First-principles data

crystal & space group & system & theory & remark & result & lab value \\
\hline
Ge2Sc2Se2Te3 & #8 & - & optB88-vdW & doubtful: it includes the strain energy of another functional's geometry & E_form -0.86 eV/atom & - \\
cubic lead hafnate & #221 & - & LAK & doubtful: it includes the strain energy of another functional's geometry & E_form -2.92 eV/atom & - \\
GaAlPSb & Pmm2 & - & PBEsol & - & cell volume per atom 24.3 Å³/atom & - \\
SrPbTi2O6 & #121 & +1% uniaxial strain along [001] & PBE & - & cell volume per atom 12.4 Å³/atom & - \\
GeSb2S4 & - & two-dimensional structure, on the lattice of GeSb2Se4 & LDA & doubtful & D(E) averaged from about 0.2 eV below to about 0.2 eV above E_F 0.138 states/eV per atom & - \\
InPbTe & R-3m & at 1.5 GPa & r²SCAN & - & D(E) averaged from about 0.2 eV below to about 0.2 eV above E_F 0.180 states/eV per atom & - \\
GeSi2N4 & #9 & -0.5% uniaxial strain along [010] & LDA & - & CBM effective mass 0.63 m_e & - \\
Zr6CN5 & P-3m1 & - & WC & - & cell volume per atom 12.1 Å³/atom & - \\
GeSi4C5 & R3m & +3% biaxial strain in the (0001) plane & PBE & - & theoretical minimum direct energy gap 3.015 eV & - \\
Sn2CdZnO4 & #123 & - & SevenNet-0 (machine-learned potential) & without LO-TO splitting & top zone-centre optical mode 273 cm⁻¹ & - \\
B2 MgPd & - & - & LDA & - & D(E) averaged from about 0.2 eV below to about 0.2 eV above E_F 0.424 states/eV per atom; isotropically averaged Drude plasma energy 7.607 eV; mean ρ_0 × λ over crystal directions 8.068 10⁻¹⁶ Ω m² & - \\
ordered MoS0.5Se1.5 & #156 & +2% biaxial strain in the (0001) plane, other dimensions held & HSE06@PBE & - & theoretical minimum direct energy gap 1.468 eV & - \\
ordered W0.5Mo0.5 & #65 & - & LDA & - & D(E) averaged from about 0.2 eV below to about 0.2 eV above E_F 0.550 states/eV per atom; average band velocity magnitude at E_F 7.618 10⁵ m/s & - \\
VNbO4 & #65 & +3% biaxial strain in the (001) plane & LAK & - & D(E) averaged from about 0.2 eV below to about 0.2 eV above E_F 0.291 states/eV per atom; spin polarisation near the Fermi level 95.85 %; highest spin moment of any atom 1.803 Bohr magnetons & - \\
AlB3N2P2 & #156 & -2.4% biaxial strain in the (0001) plane & GFN1-xTB (tight binding) & - & D(E) averaged from about 0.2 eV below to about 0.2 eV above E_F 0.171 states/eV per atom; E_strained − E_unstrained 24.96 meV/atom; average in-plane stress (σ_xx + σ_yy)/2 (tensile > 0) -16.24 GPa & - \\
BaSrSnZrO6 & #47 & - & LDA & doubtful & harmonic mean of the directional hole effective masses 1.116 m_e & - \\
Ba2TiZrO6 & #123 & at 1.5 GPa & PBE & - & theoretical band gap 1.91 eV & Ba2TiZrO6 (alloy, Pm-3m) at ambient pressure: band gap 3.3 eV (diffuse reflectance) \\
PtPI & - & sheet & PBE & doubtful & VBM depth below vacuum 4.48 eV & - \\
SnI2 & - & sheet & HSE06 & - & theoretical minimum direct energy gap 3.107 eV & - \\
Cu3Au-type PtNi3 & - & at 8 GPa & r²SCAN & - & frequency of the lowest Γ-point optical mode (negative values denote imaginary frequencies) 163.6 cm⁻¹ & - \\
CsRbSnBrI5 & #44 & - & LAK & doubtful & harmonic mean of the directional hole effective masses 0.885 m_e & - \\
Pd2CoNiSn2Si2 & #6 & - & MACE-MPA-0 (machine-learned potential) & - & cell volume per atom 16.0 Å³/atom & - \\
ZrO2 & Pbcn & - & LDA & - & CBM effective mass 1.38 m_e & - \\
InZnSiN3 & #9 & +2.4% biaxial strain in the (001) plane & PBEsol & - & theoretical minimum direct energy gap 1.732 eV & - \\
Ga2InN3 & Immm & - & PBE & - & density ρ 7.508 g cm⁻³; mean nearest-neighbor separation 2.140 Å; length of lattice vector a 3.114 Å; b 4.470 Å; unit-cell parameter c 9.414 Å; average Ga-site bond length (6 nearest neighbors) 2.188 Å & - \\
B3Al3N5P & #156 & - & PET-OMat-S (machine-learned potential) & - & cell volume per atom 9.3 Å³/atom & - \\
BaScGeH & #187 & - & PET-MAD-S 1.6+D3(BJ) (machine-learned potential) & - & E_form -0.72 eV/atom & - \\
Ni3Sn & Fm-3m & - & revPBE & - & E_form -0.13 eV/atom & Ni3Sn (LT, P63/mmc): formation enthalpy -99.6 kJ/mol, or -0.258 eV/atom (298 K, nominal composition Ni0.74Sn0.26, tin solution calorimetry) \\
VPt2S6 & C2/m & - & PBE+D3(BJ) & - & cell volume per atom 17.4 Å³/atom & - \\
T′-neodymium cuprate & - & - & PBE & - & net spin moment 0.81 μ_B/atom & - \\
GeSiN2O & #8 & +3% biaxial strain in the (001) plane, other dimensions held & LDA & - & theoretical minimum direct energy gap 3.309 eV & - \\
GdTiO3Cl & #12 & - & PBE+U & - & cell volume per atom 15.7 Å³/atom & - \\